Calculated properties

| formula | space group | measured | theory | computed VBM–CBM gap [eV] |
|---|---|---|---|---|
| Rb<sub>3</sub>In<sub>2</sub>Sb<sub>3</sub> | No. 63 | - | r2SCAN+rVV10 | 0.23 |
| ScAsTe | No. 62 | - | r2SCAN+D4 | 0.29 |
| Ag3PS4 | Pmn21 | optical gap 2.43 eV (at room temperature, by diffuse reflectance) | HSE | 2.24 |
| Y<sub>3</sub>ScO<sub>6</sub> | No. 148 | - | r²SCAN | 5.20 |
| AgAlSiO<sub>4</sub> | No. 173 | - | PBE0 | 4.66 |
| defect chalcopyrite ZnGa2Te4 | I-4 | band gap 1.35 eV (defect chalcopyrite, 298 K, structure assignment uncertain) | HSE06+D3 | 1.65 |
| AgBi<sub>5</sub>S<sub>8</sub> | No. 216 | - | HSE | 2.12 |
| Ti<sub>2</sub>PdCu<sub>2</sub> | No. 129 | - | r²SCAN | 0.00 |
| LiFeAlH<sub>6</sub> | No. 146 | - | r²SCAN | 1.19 |
| Li<sub>2</sub>AgF<sub>3</sub> | No. 164 | - | HSE | 3.95 |
| Hf<sub>2</sub>ZrN<sub>4</sub> | No. 62 | - | HSE | 2.01 |
| Ti<sub>2</sub>Co<sub>3</sub>Pt<sub>3</sub> | No. 47 | - | r²SCAN | 0.00 |
| Ge<sub>4</sub>Te<sub>3</sub>S | No. 13 | - | G0W0 with spin-orbit coupling | 0.64 |
| Ag<sub>3</sub>Cu<sub>3</sub>P<sub>2</sub>S<sub>8</sub> | No. 1 | Ag1.5Cu1.5PS4 (alloy, Pmn21): band gap 2.37 eV (diffuse reflectance) | HSE | 2.34 |
| ilmenite cadmium titanium oxide | No. 148 | CdTiO3 (R-3): band gap 3.98 eV (film, 125.07 nm, UV-Vis transmission) | HSE | 4.66 |
| K<sub>4</sub>BaSb<sub>2</sub> | No. 166 | - | HSE | 1.36 |
| cubic perovskite cesium calcium chloride | - | - | HSE | 6.85 |
| Cu2V2O7 | Fdd2 | band gap 2.13 eV (powder, diffuse reflectance) | r²SCAN | 1.38 |
| CuAu-I ordered InGaAs<sub>2</sub> | - | Ga0.5In0.5As (alloy): band gap 0.8 eV (polycrystal, 100 K, direct, n = 5e16 to 2.5e18 cm-3, photoconductivity) | G0W0 with spin-orbit coupling | 0.60 |
| Na<sub>2</sub>CoO<sub>3</sub> | No. 36 | - | r²SCAN | 1.16 |
| Rb<sub>3</sub>TaTe<sub>3</sub>Se | No. 160 | - | HSE | 2.14 |
| behoite (beryllium hydroxide) | - | - | HSE | 7.54 |
| Al2CS | I-42d | - | GW (G0W0@HSE06) | 3.18 |
| In<sub>2</sub>AsP | No. 115 | - | GW (G0W0@r2SCAN) | 0.83 |
| Ca<sub>4</sub>N<sub>2</sub>S | No. 63 | - | GW (G0W0@HSE06) | 2.34 |
| sulphur | No. 148 | S (orthorhombic, Fddd): band gap 2.6 eV | HSE | 2.92 |
| KMnI<sub>3</sub> | No. 62 | - | HSE | 3.72 |
| Ba<sub>3</sub>MgTaNbO<sub>9</sub> | No. 156 | - | HSE | 4.52 |
| Mg<sub>2</sub>Ga<sub>2</sub>Te<sub>5</sub> | No. 164 | - | optB86b-vdW | 0.00 |
| In<sub>2</sub>GeSe<sub>4</sub> | No. 15 | - | HSE | 0.21 |
| Li<sub>2</sub>Ca<sub>2</sub>P<sub>6</sub>O<sub>18</sub>·8H<sub>2</sub>O | No. 2 | - | HSE | 7.42 |
| calcium pyrovanadate | No. 2 | band gap 2.67 eV (powder, UV-visible absorption edge) | HSE | 4.67 |